First-principles data

## HfSSe in P2/m
PBE+D3(BJ) results
mean atomic volume: 22.9 Å³ per atom

## Zr<sub>3</sub>CN<sub>2</sub> in Immm
PET-OMat-S (machine-learned potential) results
mean atomic volume: 12.4 Å³ per atom

## NiCoSi4 in R-3m
SevenNet-l3i5 (machine-learned potential) results
mean atomic volume: 13.0 Å³ per atom

## Al<sub>3</sub>As<sub>2</sub>Sb in Imm2
PBEsol results
mean atomic volume: 24.8 Å³ per atom

## TiTe2 in C2/m
PBE+D3(BJ) results
mean atomic volume: 25.1 Å³ per atom
experimental value: TiTe2 (P-3m1): volume 26.76 Å³/atom (diffraction)

## BaPd<sub>2</sub>Bi<sub>2</sub> in P4/mmm
PBEsol results
mean atomic volume: 26.7 Å³ per atom

## NiCu<sub>2</sub> in Fm-3m
SevenNet-l3i5 (machine-learned potential) results
mean atomic volume: 13.7 Å³ per atom

## ordered Mg<sub>0.125</sub>Zn<sub>0.875</sub>O in Fm-3m
PBEsol+D3(BJ) results
mean atomic volume: 9.4 Å³ per atom

## HfTi<sub>2</sub>VO<sub>8</sub> in P2/m
PBEsol results
mean atomic volume: 10.7 Å³ per atom

## ordered CdTe<sub>0.25</sub>S<sub>0.75</sub> in P-43m
Stillinger-Weber (force field) results
mean atomic volume: 27.0 Å³ per atom

## CoPd in P-3m1
PET-OMat-S (machine-learned potential) results
mean atomic volume: 13.3 Å³ per atom

## WVO<sub>4</sub> in Pmn2<sub>1</sub>
PBE results
mean atomic volume: 10.8 Å³ per atom